1. BST 50/50 (P4/mmm, #123), biaxially strained by +1.2% in the (100) plane: GGA-PBE length of lattice vector c 8.068 Å, ρ_calc 5.371 g/cm3, average nearest-neighbor distance 2.157 Å, shortest center-to-vertex distance in the Ti coordination polyhedron 1.971 Å, longest Ti–X distance (X = first-shell neighbor) 2.063 Å, lattice strain perpendicular to the (100) planes -0.800 %
2. intermetallic Ni₃Au₃Sn₂ (R3̄m, #166), biaxially strained by +0.75% in the (112̄0) plane: GGA-PBEsol length of lattice vector c 23.79 Å, ρ_calc 13.11 g/cm3, average nearest-neighbor distance 2.585 Å, shortest center-to-vertex distance in the Sn coordination polyhedron 2.486 Å, longest Sn–X distance (X = first-shell neighbor) 2.902 Å, lattice strain perpendicular to the (112̄0) planes -1.110 %
3. YScGa₂O₆ (yttrium scandium gallium oxide) (P3̄m1, #164), biaxially strained by -3% in the (101̄0) plane: r²SCAN length of lattice vector c 11.35 Å, ρ_calc 5.382 g/cm3, average nearest-neighbor distance 1.951 Å, shortest center-to-vertex distance in the Ga coordination polyhedron 1.873 Å, longest Ga–X distance (X = first-shell neighbor) 1.991 Å, lattice strain perpendicular to the (101̄0) planes 3.179 %
4. LiMgH2 (P4/mmm): r²SCAN (remark: doubtful) length of lattice vector c 3.416 Å
5. tetragonal barium titanium oxide, biaxially strained by -1.5% in the (100) plane: GGA-PBEsol length of lattice vector c 3.991 Å, ρ_calc 6.225 g/cm3, average nearest-neighbor distance 2.085 Å, shortest center-to-vertex distance in the Ti coordination polyhedron 1.857 Å, lattice strain perpendicular to the (100) planes 1.035 % [measured: unstrained BaTiO3 (perovskite, P4mm): density = 6 g/cm³ (approximate); unstrained BaTiO3 (tetragonal perovskite, P4mm): a = 3.992, c = 4.032 Å]
6. beta-trisilicon tetranitride, biaxially strained by -0.8% in the (101̄0) plane: GGA-PBEsol length of lattice vector c 2.887 Å, ρ_calc 3.212 g/cm3, average nearest-neighbor distance 1.730 Å, shortest center-to-vertex distance in the Si coordination polyhedron 1.729 Å, longest Si–X distance (X = first-shell neighbor) 1.740 Å, lattice strain perpendicular to the (101̄0) planes 0.595 % [measured: unstrained Si3N4 (β, P63/m): a = 7.608, c = 2.911 Å, density = 3.2 g/cm³ (whisker)]
7. CrAlCSi (R3m, #160), under 6 GPa pressure: GGA-PBE (remark: doubtful) length of lattice vector c 18.51 Å
8. Ge2S3Se (P3m1): PBE+D3(BJ) (remark: doubtful) length of lattice vector c 11.59 Å
9. Hf₅Nb₃C₈ (hafnium niobium carbide) (P4/mmm, #123), biaxially strained by -0.75% in the (100) plane: GGA-PBEsol length of lattice vector c 18.04 Å, ρ_calc 11.33 g/cm3, average nearest-neighbor distance 2.234 Å, shortest center-to-vertex distance in the Nb coordination polyhedron 2.194 Å, longest Nb–X distance (X = first-shell neighbor) 2.269 Å, lattice strain perpendicular to the (100) planes 0.424 %
10. LaPd₂Sb₂ (lanthanum palladium antimonide) (P4/nmm, #129), biaxially strained by +1% in the (100) plane: r²SCAN length of lattice vector c 10.52 Å, ρ_calc 8.553 g/cm3, average nearest-neighbor distance 2.801 Å, shortest center-to-vertex distance in the Sb coordination polyhedron 2.616 Å, longest Sb–X distance (X = first-shell neighbor) 2.706 Å, lattice strain perpendicular to the (100) planes -1.365 % [measured: unstrained LaPd2Sb2 (CaBe2Ge2 type, P4/nmm): a = 4.568, c = 10.266 Å (polycrystal, x-ray diffraction)]
11. tetragonal PbTiO3 (P4mm): GGA-PBEsol (remark: doubtful) length of lattice vector c 4.259 Å, shortest center-to-vertex distance in the Ti coordination polyhedron 1.763 Å [measured: a = 3.896, c = 4.136 Å (tetragonal perovskite type)]
12. gallium(III) phosphide (R3̄m, #166), biaxially strained by -1% in the (112̄0) plane: GGA-PBEsol length of lattice vector c 18.88 Å, ρ_calc 4.203 g/cm3, average nearest-neighbor distance 2.273 Å, shortest center-to-vertex distance in the P coordination polyhedron 2.194 Å, longest P–X distance (X = first-shell neighbor) 2.363 Å, lattice strain perpendicular to the (112̄0) planes 0.527 % [measured: unstrained GaP (F-43m): density = 4.13 g/cm³ (theoretical density)]
13. Pd₄Sr₂As₂SbP (P4mm, #99), biaxially strained by +1.6% in the (100) plane: r²SCAN length of lattice vector c 10.67 Å, ρ_calc 7.256 g/cm3, average nearest-neighbor distance 2.691 Å, shortest center-to-vertex distance in the Sb coordination polyhedron 2.664 Å, longest Sb–X distance (X = first-shell neighbor) 2.790 Å, lattice strain perpendicular to the (100) planes -1.228 %
14. NiKP₃O₉ (R3, #146), biaxially strained by -0.75% in the (112̄0) plane: GGA-PBE length of lattice vector c 7.032 Å, ρ_calc 2.641 g/cm3, average nearest-neighbor distance 1.655 Å, shortest center-to-vertex distance in the P coordination polyhedron 1.500 Å, longest P–X distance (X = first-shell neighbor) 1.636 Å, lattice strain perpendicular to the (112̄0) planes 0.359 % [measured: unstrained NiKP3O9 (R3): a = 10.076, c = 6.962 Å (diffraction)]
15. A7 elemental antimony: GGA-PBE (remark: doubtful) length of lattice vector c 11.45 Å [measured: a = 4.296, c = 11.24 Å (hexagonal axes, x-ray diffraction)]
16. Ba₂TiTaO₆ (barium titanium tantalum oxide) (P4/mmm, #123), biaxially strained by +2.4% in the (100) plane: GGA-PBEsol length of lattice vector c 8.287 Å, ρ_calc 7.287 g/cm3, average nearest-neighbor distance 2.176 Å, shortest center-to-vertex distance in the O coordination polyhedron 1.993 Å, longest O–X distance (X = first-shell neighbor) 2.113 Å, lattice strain perpendicular to the (100) planes -1.265 %